First-principles data

PBE0@PBE run on InGaSe2 in R3m, 2D slab, 1 ML (remark: doubtful) finished: valence band maximum below the vacuum level = 6.67 eV
LAK run on GeSi3O8 in C2/m, neutral Si vacancy (site 2 of 2), 36-atom cell finished: total spin moment ms of the cell = 3.926 μB, maximum spin magnetic moment on a single atom = 0.409 μB
PET-OMat-S (machine-learned potential) run on Cu3Zn2 in Immm (remark: without LO-TO splitting) finished: highest-frequency Γ mode without LO–TO splitting = 210 cm^-1
DFT (r2SCAN) run on rutile-type ruthenium dioxide, (001) surface plane, 4.6 Å thick film finished: work function φ = 4.48 eV; vs expt.: RuO2 (P42/mnm): work function 5.1 eV
DFT (PBE) run on Ru (ruthenium), (0001) surface plane, 6.4 Å thick film finished: work function φ = 4.96 eV; vs expt.: work function 5.4 eV (hcp, single crystal, (0001) face)
DFT (PBEsol) run on In3PAs2 in C222_1 finished: lowest zone-centre optic mode frequency (negative when imaginary) = 50.71 cm^-1
AM05 run on SrZnNF in P4/nmm, (100) surface plane, 5.5 Å thick film finished: computed min. direct gap = 1.016 eV
DFT (PBEsol) run on In2GaP2As in I-4m2 finished: lattice parameter a = 4.090 Å, lattice constant c = 17.50 Å, calculated density = 4.949 g/cm3, nearest-neighbor distance averaged over all atoms = 2.483 Å, mean bond length at the Ga site for 4-fold coordination = 2.408 Å
DFT (PBEsol) run on NaBi in P4/mmm finished: V/N = 27.8 Å^3/atom
DFT (PBEsol) run on Fe3Al in Fm-3m, Zn substituting for Al, 1 in 8 finished: average DOS within approximately ±0.4 eV of the Fermi level = 0.971 states/eV per atom, spin polarization ratio near the Fermi energy = -27.14 %, total spin moment ms of the cell = 46.89 μB, maximum spin magnetic moment on a single atom = 2.296 μB
DFT (PBEsol) run on HfTaSi2 in R-3m, (11-20) surface plane, 5.5 Å thick film finished: average DOS within approximately ±0.2 eV of the Fermi level = 0.688 states/eV per atom
revPBE run on AlF3 in Pm-3m, neutral F interstitial, 32-atom cell (remark: doubtful) finished: total spin moment ms of the cell = 1 μB
DFT (LDA) run on NbSn2 in Fddd, (010) surface plane, 9.9 Å thick film finished: work function φ = 4.02 eV
DFT (PBE) run on HfNbN2 in P-6m2, (11-20) surface, 9.1 Å film finished: surface formation energy = 2.32 J/m^2
PBE0 run on Ga4TeSeS2 in P3m1 (remark: doubtful: it includes the strain energy of another functional's geometry) finished: E_mix (ref. Ga2SeS and Ga2TeS, both P-6m2) = 9.438 meV per atom
DFT (PBE) run on ZrTiSi4 in F222, (110) surface plane, 6.4 Å thick film finished: work function φ = 4.05 eV
rev-vdW-DF2 run on WMoSe4 in Pmma, sheet, 1 layer finished: electron affinity = 3.93 eV
DFT (PBEsol) run on TlAs in F-43m, (110) surface plane, 11.2 Å thick film (remark: doubtful: it includes the strain energy of another functional's geometry) finished: surface formation energy = 0.40 J/m^2
DFT (r2SCAN) run on SnGe4C in P3m1, In on the Sn site, substituted fraction x = 1/4 finished: average DOS within approximately ±0.4 eV of the Fermi level = 0.155 states/eV per atom
DFT (r2SCAN) run on LuOs2Si2 in I4/mmm, (100) surface plane, 8.2 Å thick film (remark: doubtful: it includes the strain energy of another functional's geometry) finished: surface formation energy = 2.61 J/m^2
DFT (PBE) run on RuNiAl2 in P4/mmm, (110) surface plane, 8.4 Å thick film (remark: doubtful: it includes the strain energy of another functional's geometry) finished: surface formation energy = 1.93 J/m^2
DFT (LDA) run on WMoSSe3 in Cm finished: computed widest DOS gap near the Fermi level EF = 0.758 eV, computed electronic gap between occupied and empty levels = 0.758 eV
r2SCAN+rVV10 run on NbWS2Se2 in P-6m2, neutral S-on-Se antisite, cell size N_atoms = 24 finished: average DOS within approximately ±0.4 eV of the Fermi level = 0.361 states/eV per atom
DFT (PBEsol) run on CoCu2Al3 in P4/mmm, neutral Al vacancy (next to 6 Al and 8 Cu), cell size N_atoms = 24 finished: average DOS within approximately ±0.4 eV of the Fermi level = 0.347 states/eV per atom, spin polarization ratio near the Fermi energy = 1.44 %, total spin moment ms of the cell = 1.889 μB, maximum spin magnetic moment on a single atom = 0.518 μB
DFT (PBEsol) run on ScZnInO4 in R3m, Ga on the Zn site, substituted fraction x = 1/4 finished: lattice parameter a = 3.399 Å, lattice constant c = 26.47 Å, average distance from the impurity site to the 4 nearest atoms = 1.915 Å, change in average atomic volume = 0.848 %
DFT (PBE) run on CSi2 in P3m1, neutral O in an interstitial position, C-rich case, periodic cell with 24 atoms (remark: doubtful: it includes the strain energy of another functional's geometry) finished: energy of formation = -3.69 eV
MACE-MPA-0 (machine-learned potential) run on Mo3GeSi5 in Fmm2, neutral Si vacancy (next to 3 Ge, 5 Mo and 2 Si), 27-atom cell, μi = μi(pure element) finished: energy of formation = 1.92 eV
DFT (PBEsol) run on GeC5 in P3m1, (11-20) surface plane, 4.1 Å thick film finished: surface formation energy = 1.41 J/m^2
r2SCAN+D3(BJ) run on NbMoS2Se2 in P-6m2, P on the S site, substituted fraction x = 1/8 finished: substitutional energy = 2.18 eV
r2SCAN+D3(BJ) run on ZrSe3 (zirconium triselenide) in P2_1/m finished: V/N = 24.0 Å^3/atom; vs expt.: volume 23.89 Å³/atom (diffraction)
DFT (r2SCAN) run on Bi3Se4 in R-3m, 2D slab, 2-layer finished: work function φ = 4.61 eV
MACE-MPA-0 (machine-learned potential) run on Cs2Rb2IrCuC4 in P3m1 finished: enthalpy of formation = 0.10 eV atom⁻¹